Compound  Space group  Theory  Enthalpy of formation [eV per atom]  lab value
PdZrHf₂  P4/mmm, #123  r2SCAN meta-GGA  -0.34  -
LaAuAl3  I4mm  r2SCAN meta-GGA  -0.72  -
GaPtMg₂  P6₃/mmc, #194  r2SCAN meta-GGA  -0.71  -
SrCuP  P63/mmc  r2SCAN meta-GGA  -0.96  -
CaCu2SiSe4  I222  r2SCAN meta-GGA  -0.78  -
AlNaO₂  P4/nmm, #129  r2SCAN meta-GGA  -2.55  AlNaO2 (Pna21): formation enthalpy -273 kcal/mol (298 K)
Bi₂PbSe₄  R3̄m, #166  r2SCAN+rVV10  -0.50  -
ZnB₂Se₄  I4̄, #82  r2SCAN+rVV10  -0.34  -
BiCa₂  I4/mmm, #139  r2SCAN meta-GGA  -0.93  -
Ni4H3  I-42m  r2SCAN meta-GGA  0.07  -
Ni12P5  I4/m  r2SCAN meta-GGA  -0.48  -
YBr₃  P6₃/mmc, #194  r2SCAN+rVV10  -2.03  YBr3 (R-3): formation enthalpy -845.6 kJ/mol, or -2.191 eV/atom (298 K, solution calorimetry in 4 N HX)